Q: What does r²SCAN+rVV10 give for Mn substituting for Si (site 3 of 3) in 6H-SiC [P63mc] (1 in 24)?
A: The calculated maximum gap around the Fermi energy is 0.532 eV and the calculated HOMO-LUMO gap is 0.000 eV.
Experimentally, undoped SiC (6H, P63mc) has a band gap of 3.02 eV (298 K).

Task: estimate the DD-r²SCANH result for In3AsSSe2 [Pmn21, #31].
Answer: calculated maximum gap around the Fermi energy 1.290 eV and calculated HOMO-LUMO gap 1.290 eV

Task: estimate the r²SCAN+SOC result for In7P4As3 [P1, #1].
Answer: calculated maximum gap around the Fermi energy 0.523 eV and calculated HOMO-LUMO gap 0.523 eV

Task: estimate the DFT-LDA result for a neutral Ba vacancy (site 2 of 2) in Ba6PtS5 [C2/m] (36-atom cell).
Answer: calculated maximum gap around the Fermi energy 2.510 eV and calculated HOMO-LUMO gap 0.000 eV

Task: estimate the PBE0 result for the neutral oxygen vacancy (VO) (site 3 of 3) in AgInSe2O8 [C2/m, #12] (36-atom supercell).
Answer: calculated maximum gap around the Fermi energy 3.759 eV and calculated HOMO-LUMO gap 3.759 eV

Task: estimate the HSE06+D3(BJ) result for a neutral bromine-on-lithium antisite defect (BrLi) in Li2PdBr6 [P-31m, #162] (27-atom supercell).
Answer: calculated maximum gap around the Fermi energy 0.846 eV and calculated HOMO-LUMO gap 0.000 eV

Task: estimate the r²SCAN0 result for a neutral potassium-on-cesium antisite defect (KCs) (next to 3 Bi and 6 Cs) in Cs5KBi2 [P-6m2, #187] (32-atom supercell).
Answer: calculated maximum gap around the Fermi energy 0.994 eV and calculated HOMO-LUMO gap 0.994 eV

Task: estimate the r²SCAN+rVV10 result for a manganese dopant on a titanium site (MnTi) in ramsdellite-type TiO2 (1 of 16 replaced).
Answer: calculated maximum gap around the Fermi energy 2.558 eV and calculated HOMO-LUMO gap 2.558 eV
When undoped TiO2 (anatase, I41/amd) is measured, the band gap is 3.28 eV (commercial powder, 9 m2/g).

Task: estimate the HSE result for a neutral Na vacancy in NaAg3HfS4 [P-43m] (36-atom cell).
Answer: calculated maximum gap around the Fermi energy 2.471 eV and calculated HOMO-LUMO gap 0.000 eV

Task: estimate the HSE result for a silicon dopant on an antimony site (SiSb) (site 3 of 6) in InGa2Sb3 [P3m1, #156] (1 of 18 replaced).
Answer: calculated maximum gap around the Fermi energy 0.345 eV and calculated HOMO-LUMO gap 0.000 eV

Q: What does HSE06+D3(BJ) give for In7GaSe8 [P3m1]?
A: The calculated maximum gap around the Fermi energy is 1.103 eV and the calculated HOMO-LUMO gap is 1.103 eV.

Q: What does HSE give for an iron dopant on a titanium site (FeTi) (site 2 of 2) in La4Ti3O12 [R-3, #148] (1 of 6 replaced)?
A: The calculated maximum gap around the Fermi energy is 2.342 eV, the calculated HOMO-LUMO gap is 0.000 eV, the net magnetic moment of the simulation cell (spin only) is 4 μB and the highest spin magnetic moment among all atomic sites is 3.640 μB.
When La4Ti3O12 (R-3) is measured, the optical gap is 3.9 eV (at an unstated temperature, from a diffuse-reflectance Tauc plot, on a powder).

Q: What does r²SCAN+D4 give for a silicon dopant on an arsenic site (SiAs) in Ga3Al3As2Sb4 [Pmm2, #25] (1 of 8 replaced)?
A: The calculated maximum gap around the Fermi energy is 0.501 eV and the calculated HOMO-LUMO gap is 0.000 eV.

Q: What does DFT-LDA give for Cs3CdBr5 [I4/mcm, #140]?
A: The calculated maximum gap around the Fermi energy is 2.853 eV and the calculated HOMO-LUMO gap is 2.853 eV.

Task: estimate the HSEsol result for the neutral antimony vacancy (VSb) (5-fold site) in a sheet of BiSb2GaSe6 (20-atom supercell) (remark: doubtful).
Answer: calculated maximum gap around the Fermi energy 0.784 eV

Q: What does SCAN0 give for a nitrogen dopant on an oxygen site (NO) (site 2 of 6) in TaNbO5 [C2, #5] (doped with 5% nitrogen) (remark: doubtful)?
A: The calculated maximum gap around the Fermi energy is 2.934 eV.